| compound | symmetry | theory | result | measured |
|---|---|---|---|---|
| rhombohedral La4Hf3TiO14 | R-3m | MACE-MPA-0 (machine-learned potential) | GH 86.80 GPa; VRH Young's modulus 223.8 GPa; highest Gamma-point phonon wavenumber of the calculated cell 713.6 cm^-1; excess enthalpy over a mechanical mixture of Fd-3m La2Ti2O7 and Fd-3m La2Hf2O7 0.975 meV/atom; Hill-averaged Poisson ratio 0.289; polycrystalline longitudinal sound velocity 6.315 km s⁻¹ | - |
| In2Al8P5Sb4As | Cm | MACE-MPA-0 (machine-learned potential) | GH 29.73 GPa; VRH Young's modulus 77.82 GPa; highest Gamma-point phonon wavenumber of the calculated cell 408.5 cm^-1; excess enthalpy over a mechanical mixture of Cm In2Al8P5Sb5 and Cm In2Al8P5As5 5.175 meV/atom; Hill-averaged Poisson ratio 0.309; HV (empirical estimate) 4.489 GPa | - |
| AlNbO4 | Pnc2 | GGA-PBEsol | GH 80.34 GPa; VRH Young's modulus 212.6 GPa; orientationally averaged effective hole mass (harmonic average) 1.944 mₑ | - |
| ilmenite-type LiNbO3 | R-3 | PET-OMAD-S (machine-learned potential) | GH 36.67 GPa; VRH Young's modulus 96.07 GPa; elastic stiffness c11 207.7 GPa; elastic stiffness c12 106.3 GPa; elastic stiffness c13 22.20 GPa; elastic stiffness c33 112.6 GPa | LiNbO3 (R3c): shear modulus = 68 GPa, Young's modulus = 170 GPa |
| CdGa2O4 spinel | - | GGA-PBE | GH 54.32 GPa; VRH Young's modulus 145.9 GPa; elastic stiffness c11 193.2 GPa; elastic stiffness c12 136.0 GPa; elastic stiffness c44 83.35 GPa | - |
| Si | - | r²SCAN | GH 69.19 GPa; VRH Young's modulus 167.9 GPa; elastic stiffness c11 168.6 GPa; elastic stiffness c12 62.01 GPa; elastic stiffness c44 82.40 GPa; Hill-averaged Poisson ratio 0.213 | shear modulus = 64.1 GPa, Young's modulus = 160 GPa (298 K), C11 = 166 GPa (diamond, ultrasonic wave propagation), C12 = 63.9 GPa (diamond, 300 K), C44 = 79.6 GPa (cubic, single crystal, 298 K), Poisson's ratio = 0.28 (cubic) |
| rock-salt PbSe | Fm-3m | PET-OMAD-S (machine-learned potential) | GH 21.63 GPa; VRH Young's modulus 56.38 GPa; elastic stiffness c11 123.7 GPa; elastic stiffness c12 9.79 GPa; elastic stiffness c44 9.78 GPa; Hill-averaged Poisson ratio 0.303 | shear modulus = 25.3 GPa (300 K, from measured sound speeds, ultrasonic pulse-echo), Young's modulus = 65.2 GPa (rock salt, ultrasonic sound velocity), C11 = 123.7 GPa (300 K), C12 = 19.3 GPa (300 K), C44 = 16.42 GPa (rock salt, 195.8 K), Poisson's ratio = 0.291 (isotropic average of measured elastic constants) |
| Al6Ga2Te2Se3S3 | P3m1 | PET-OMat-S+D3(BJ) (machine-learned potential) | GH 19.04 GPa; VRH Young's modulus 47.31 GPa; elastic stiffness c11 91.24 GPa; elastic stiffness c12 21.11 GPa; elastic stiffness c13 10.36 GPa; elastic stiffness c33 37.67 GPa | - |
| orthorhombic Zr3WRu2Si3 | Amm2 | PET-OMAD-S (machine-learned potential) | GH 98.23 GPa; VRH Young's modulus 250.4 GPa; Hill-averaged Poisson ratio 0.275 | - |
| monoclinic In2GaAl3SbAs5 | Cm | PET-OMat-S (machine-learned potential) | GH 31.75 GPa; VRH Young's modulus 80.00 GPa; highest Gamma-point phonon wavenumber of the calculated cell 334.5 cm^-1; excess enthalpy over a mechanical mixture of Cm In2GaAl3Sb6 and Cm In2GaAl3As6 10.32 meV/atom; Hill-averaged Poisson ratio 0.260; HV (empirical estimate) 4.795 GPa | - |
| orthorhombic InAlO3 | Imma | SevenNet-0 (machine-learned potential) | GH 87.50 GPa; VRH Young's modulus 225.4 GPa | - |
| orthorhombic ordered PtGe0.5Si0.5 | Pmma | PET-OMAD-S (machine-learned potential) | GH 56.34 GPa; VRH Young's modulus 152.9 GPa | - |
| Mn2Fe3Co3 | R-3m | PET-OMat-S (machine-learned potential) | GH 85.40 GPa; VRH Young's modulus 217.7 GPa; elastic stiffness c11 294.2 GPa; elastic stiffness c12 104.7 GPa; elastic stiffness c13 88.63 GPa; elastic stiffness c33 297.9 GPa | - |
| cubic ordered ZnTe0.75Se0.25 | P-43m | SevenNet-0 (machine-learned potential) | GH 15.04 GPa; VRH Young's modulus 40.50 GPa; highest Gamma-point phonon wavenumber of the calculated cell 162.8 cm^-1; excess enthalpy over a mechanical mixture of F-43m ZnTe and F-43m ZnSe 15.20 meV/atom | - |
| SnGeSi4O12 | C2 | rigid-ion Morse (force field) | GH 23.53 GPa; VRH Young's modulus 55.97 GPa; highest Gamma-point phonon wavenumber of the calculated cell 1039 cm^-1; excess enthalpy over a mechanical mixture of C2 GeSi2O6 and C2 SnSi2O6 6.655 meV/atom; Hill-averaged Poisson ratio 0.189; polycrystalline longitudinal sound velocity 4.378 km s⁻¹ | - |
| MgHg2ZnS4 | Pmm2 | GGA-PBEsol | GH 19.34 GPa; VRH Young's modulus 52.69 GPa; Hill-averaged Poisson ratio 0.362 | - |
| rhombohedral MnCoS2 | R-3m | MACE-MPA-0 (machine-learned potential) | GH 34.78 GPa; VRH Young's modulus 91.47 GPa; elastic stiffness c11 128.4 GPa; elastic stiffness c12 54.48 GPa; elastic stiffness c13 63.36 GPa; elastic stiffness c33 122.7 GPa | - |
| Y4Bi3Sb | Pm-3m | MACE-MPA-0 (machine-learned potential) | GH 31.70 GPa; VRH Young's modulus 79.39 GPa; highest Gamma-point phonon wavenumber of the calculated cell 148.4 cm^-1; excess enthalpy over a mechanical mixture of Fm-3m YBi and Fm-3m YSb 4.401 meV/atom; Hill-averaged Poisson ratio 0.252; polycrystalline longitudinal sound velocity 3.625 km s⁻¹ | - |
| Ca3La3CdPb | R-3m | SevenNet-l3i5 (machine-learned potential) | GH 12.80 GPa; VRH Young's modulus 33.37 GPa; elastic stiffness c11 45.81 GPa; elastic stiffness c12 18.06 GPa; elastic stiffness c13 18.21 GPa; elastic stiffness c33 54.19 GPa | - |
| monoclinic InAlGa3Sb5 | Pm | PET-OMat-S (machine-learned potential) | GH 24.70 GPa; VRH Young's modulus 61.79 GPa; highest Gamma-point phonon wavenumber of the calculated cell 301.9 cm^-1; excess enthalpy over a mechanical mixture of R3m InGa4Sb5 and R3m InAl4Sb5 0.549 meV/atom; Hill-averaged Poisson ratio 0.251; HV (empirical estimate) 3.730 GPa | - |
| orthorhombic Ga2AlPAs2 | Imm2 | PET-MAD-S 1.6 (machine-learned potential) | GH 42.61 GPa; VRH Young's modulus 105.9 GPa; Hill-averaged Poisson ratio 0.243; HV (empirical estimate) 6.434 GPa; polycrystalline longitudinal sound velocity 5.362 km s⁻¹; shear sound speed (polycrystalline) 3.124 km s⁻¹ | - |
| monoclinic CSi2 | Cm | PET-OMAD-S (machine-learned potential) | GH 86.92 GPa; VRH Young's modulus 216.8 GPa; Hill-averaged Poisson ratio 0.247; polycrystalline longitudinal sound velocity 9.542 km s⁻¹; shear sound speed (polycrystalline) 5.530 km s⁻¹; Debye temperature derived from elastic moduli 771.6 K | - |
| Ni2GeSi | Pmc21 | PET-OMat-S (machine-learned potential) | GH 56.11 GPa; VRH Young's modulus 149.4 GPa; Hill-averaged Poisson ratio 0.331; polycrystalline longitudinal sound velocity 5.625 km s⁻¹; shear sound speed (polycrystalline) 2.826 km s⁻¹; Debye temperature derived from elastic moduli 402.4 K | - |
| monoclinic WGeSi | Cm | PET-OMat-S (machine-learned potential) | GH 138.6 GPa; VRH Young's modulus 333.9 GPa | - |
| Mg2Cd4ZnHgTe8 | Imm2 | PET-OMat-S (machine-learned potential) | GH 13.14 GPa; VRH Young's modulus 35.05 GPa; highest Gamma-point phonon wavenumber of the calculated cell 253.8 cm^-1; excess enthalpy over a mechanical mixture of Amm2 MgCd2ZnTe4 and Amm2 MgCd2HgTe4 0.337 meV/atom | - |
| tetragonal Hf5CN4 | I4/m | MACE-MPA-0 (machine-learned potential) | GH 163.2 GPa; VRH Young's modulus 412.8 GPa; elastic stiffness c11 523.6 GPa; elastic stiffness c12 175.1 GPa; elastic stiffness c13 167.7 GPa; elastic stiffness c33 564.9 GPa | - |
| orthorhombic Cs4Ag3AuO4 | Fmm2 | r2SCAN+rVV10 | GH 10.13 GPa; VRH Young's modulus 27.05 GPa; highest Gamma-point phonon wavenumber of the calculated cell 537.9 cm^-1; excess enthalpy over a mechanical mixture of I4/mmm CsAuO and I4/mmm CsAgO -4.402 meV/atom; Hill-averaged Poisson ratio 0.335; polycrystalline longitudinal sound velocity 2.630 km s⁻¹ | - |
| tetragonal ordered Cd0.5Hg0.5Te | P-4m2 | r²SCAN | GH 13.85 GPa; VRH Young's modulus 37.26 GPa; excess enthalpy over a mechanical mixture of F-43m HgTe and F-43m CdTe 5.045 meV/atom; Hill-averaged Poisson ratio 0.345; polycrystalline longitudinal sound velocity 2.966 km s⁻¹; shear sound speed (polycrystalline) 1.441 km s⁻¹ | - |
| Sr4AlGa3Si4H4 | P3m1 | PET-OMat-S (machine-learned potential) | GH 42.52 GPa; VRH Young's modulus 99.89 GPa; elastic stiffness c11 137.6 GPa; elastic stiffness c12 32.10 GPa; elastic stiffness c13 22.68 GPa; elastic stiffness c33 63.85 GPa | - |
| trigonal PbAs2O6 | P-31m | r²SCAN | GH 62.66 GPa; VRH Young's modulus 162.2 GPa; elastic stiffness c11 291.9 GPa; elastic stiffness c12 117.8 GPa; elastic stiffness c13 69.00 GPa; elastic stiffness c33 159.4 GPa | - |
| tetragonal MnFeNi2 | I-4m2 | MACE-MPA-0 (machine-learned potential) | GH 86.49 GPa; VRH Young's modulus 219.7 GPa; elastic stiffness c11 247.8 GPa; elastic stiffness c12 146.4 GPa; elastic stiffness c13 114.2 GPa; elastic stiffness c33 203.6 GPa | - |
| monoclinic HfTi2Si3C6 | Cm | PET-MAD-S 1.6+D3(BJ) (machine-learned potential) | GH 85.53 GPa; VRH Young's modulus 222.8 GPa; highest Gamma-point phonon wavenumber of the calculated cell 802.6 cm^-1; excess enthalpy over a mechanical mixture of R3m HfSiC2 and R3m TiSiC2 -7.701 meV/atom; Hill-averaged Poisson ratio 0.302; polycrystalline longitudinal sound velocity 7.799 km s⁻¹ | - |